{"compound": "open-framework silicon (Si24)", "measured": "band gap = 1.3 eV (orthorhombic o-Si24 (CAS zeolite type), quasidirect, approximate)", "method": "rev-vdW-DF2", "calculated largest spacing between adjacent energy levels near the Fermi level [eV]": 0.504, "calculated E_LUMO − E_HOMO [eV]": 0.504}
{"compound": "LiNbO2", "space_group": "P63/mmc", "system": "Ca substituting for Li, 1 in 8", "method": "DFT-PBEsol", "calculated largest spacing between adjacent energy levels near the Fermi level [eV]": 1.638, "calculated E_LUMO − E_HOMO [eV]": 0.000}
{"compound": "bromide of Millon's base (Hg2NBr)", "method": "DD-PBE0", "calculated largest spacing between adjacent energy levels near the Fermi level [eV]": 2.436, "calculated E_LUMO − E_HOMO [eV]": 2.436}
{"compound": "Rb-Ba-Hg-Bi compound RbBaHgBi", "space_group": "F-43m, #216", "system": "neutral barium-on-rubidium antisite defect, 32-atom cell", "method": "DFT-HSE06", "calculated largest spacing between adjacent energy levels near the Fermi level [eV]": 0.846, "calculated E_LUMO − E_HOMO [eV]": 0.000}
{"compound": "ordered GeS0.25Se0.75", "space_group": "Pc, #7", "system": "antimony replacing selenium (site 2 of 3), 1 in 12", "measured": "GeS0.25Se0.75 (alloy, Pnma): band gap = 1.27 eV (nanostructure, diffuse reflectance)", "method": "DFT-HSE06", "calculated largest spacing between adjacent energy levels near the Fermi level [eV]": 0.973, "calculated E_LUMO − E_HOMO [eV]": 0.000}
{"compound": "LiYW2O8 (lithium yttrium tungstate)", "space_group": "P2/c, #13", "system": "mercury replacing lithium, 1 in 4", "method": "DFT-HSE06", "calculated largest spacing between adjacent energy levels near the Fermi level [eV]": 3.458, "calculated E_LUMO − E_HOMO [eV]": 0.782, "M_tot per cell [μ_B]": 1, "highest spin magnetic moment among all atomic sites [μ_B]": 0.232}
{"compound": "Ti-Ir-Zn-Ga compound TiIrZnGa", "space_group": "F-43m, #216", "method": "DD-r2SCANH", "calculated largest spacing between adjacent energy levels near the Fermi level [eV]": 0.563, "calculated E_LUMO − E_HOMO [eV]": 0.563}
{"compound": "CaMoO4 (calcium molybdate)", "space_group": "C2/m, #12", "system": "bismuth replacing calcium (site 1 of 2), 1 in 4", "measured": "undoped CaMoO4 (tetragonal scheelite, I41/a): band gap = 4.5 eV (single crystal, optical absorption)", "method": "DFT-HSE06", "calculated largest spacing between adjacent energy levels near the Fermi level [eV]": 3.027, "calculated E_LUMO − E_HOMO [eV]": 1.609, "M_tot per cell [μ_B]": 1, "highest spin magnetic moment among all atomic sites [μ_B]": 0.182}
{"compound": "Pb8Se3Te5", "space_group": "P2/m", "method": "DFT-PBEsol", "calculated largest spacing between adjacent energy levels near the Fermi level [eV]": 0.257, "calculated E_LUMO − E_HOMO [eV]": 0.257}
{"compound": "chalcopyrite zinc silicon arsenide", "space_group": "I-42d, #122", "system": "gallium replacing silicon, 12.5% Ga", "measured": "undoped ZnSiAs2 (I-42d): band gap = 1.74 eV (experimental pseudodirect gap quoted from Landolt-Börnstein)", "method": "DFT-HSE06", "calculated largest spacing between adjacent energy levels near the Fermi level [eV]": 1.810, "calculated E_LUMO − E_HOMO [eV]": 0.000}
{"compound": "InGa5P2As4", "space_group": "Pmm2, #25", "system": "cadmium replacing gallium (site 1 of 5), 1 in 10", "method": "DFT-HSE06", "calculated largest spacing between adjacent energy levels near the Fermi level [eV]": 1.145, "calculated E_LUMO − E_HOMO [eV]": 0.000}
{"compound": "ScI3", "system": "Lu substituting for Sc in a sheet, 1 in 8", "method": "N12-SX", "calculated largest spacing between adjacent energy levels near the Fermi level [eV]": 3.295, "calculated E_LUMO − E_HOMO [eV]": 3.295}